Simulation summary

Within PET-OMat-S (machine-learned potential), As1 B2 In1 Sb2 (space group Imm2) is found to have an average volume per atom of 21.4 Å³/atom.

Eu1 Se1 Sr1 Te1 (space group R3m) (-4.5% uniaxial strain along [0001]) was studied in MACE-MPA-0 (machine-learned potential), where its average volume per atom equals 32.5 Å³/atom.

Within PET-OMat-S (machine-learned potential), Al2 As1 Ga1 La2 (space group Imm2) (+2.4% biaxial strain in the (001) plane) is found to have an average volume per atom of 24.7 Å³/atom.

Within PBE, Co1 Mn1 Ni6 (space group P4/mmm) is found to have an average volume per atom of 11.2 Å³/atom.

Mg3Zn2Se5 (space group C2/m) was studied in MACE-MPA-0 (machine-learned potential), where its average volume per atom equals 20.2 Å³/atom.

Br6 Cs2 Pb1 Sn1 (space group Fm3̄m) (-0.8% uniaxial strain along [001]) was studied in r2SCAN, where its average volume per atom equals 40.5 Å³/atom.

Lu1 Nb1 O8 Sc1 Ta1 (space group P2) (+1.5% biaxial strain in the (010) plane) was studied in PBE, where its average volume per atom equals 12.4 Å³/atom.

LuCu6Al6 (space group Immm) (-0.8% biaxial strain in the (001) plane) was studied in PET-OMat-S (machine-learned potential), where its average volume per atom equals 14.2 Å³/atom.

Within MACE-MPA-0 (machine-learned potential), O4 Ta1 V1 (space group Cmmm) is found to have an average volume per atom of 11.6 Å³/atom.

Hg1 Pb1 S1 Se1 (space group P4/mmm) was studied in PBEsol, where its average volume per atom equals 24.3 Å³/atom.

Within rSCAN, cubic KTaO₃ (-2% biaxial strain in the (001) plane) is found to have an average volume per atom of 12.3 Å³/atom. Experiment gives unstrained KTaO3 (Pm-3m) a volume of 12.69 Å³/atom (298 K, diffraction).

Within rev-vdW-DF2, Bi2 Ga1 Sb1 Te6 (space group Cm) (-1.5% biaxial strain in the (100) plane) is found to have an average volume per atom of 32.2 Å³/atom.

Within PBEsol, VRuNb2O8 (space group Immm) (-2% biaxial strain in the (001) plane) (remark: doubtful) is found to have an average volume per atom of 10.6 Å³/atom.

Ca2SnO4 (space group Pbam) was studied in MACE-MPA-0 (machine-learned potential), where its average volume per atom equals 13.5 Å³/atom. When it is measured, the volume is 13.02 Å³/atom (diffraction).

Within PBE, AuAg9In2 (space group Cmmm) is found to have an average volume per atom of 18.6 Å³/atom.

Al3 Cu2 (space group P3̄m1) (-1.6% biaxial strain in the (0001) plane) was studied in PBEsol, where its average volume per atom equals 14.2 Å³/atom.

Within vdW-DF-cx, ordered Si₀.₅Sn₀.₅ (space group R3̄m) is found to have an average volume per atom of 27.0 Å³/atom.

Within PET-OMat-S (machine-learned potential), Bi1 O6 Sc2 Ti1 (space group R32) (at 2 GPa) is found to have an average volume per atom of 12.6 Å³/atom.

Mg2Zn3O5 (space group I-4m2) was studied in rigid-ion Morse (force field), where its average volume per atom equals 11.8 Å³/atom.

C3 Si5 (space group Cm) was studied in Tersoff (force field), where its average volume per atom equals 12.5 Å³/atom.

Within PBEsol, W3Al5 (space group Pmmm) is found to have an average volume per atom of 15.0 Å³/atom.

Within LDA, trigonal YOF is found to have an average volume per atom of 12.3 Å³/atom. When YOF (R-3m) is measured, the volume is 13.10 Å³/atom (diffraction).

Ge1 Si5 (space group C2/m) (-1.5% uniaxial strain along [001]) was studied in SCAN, where its average volume per atom equals 20.2 Å³/atom.

P2 Pb1 Si1 (space group P3m1) (at 4 GPa) was studied in CHGNet 0.3.0+D3(BJ) (machine-learned potential) (remark: doubtful: it relaxed to a cell whose proportions differ from the given one's by over 8%), where its average volume per atom equals 21.7 Å³/atom.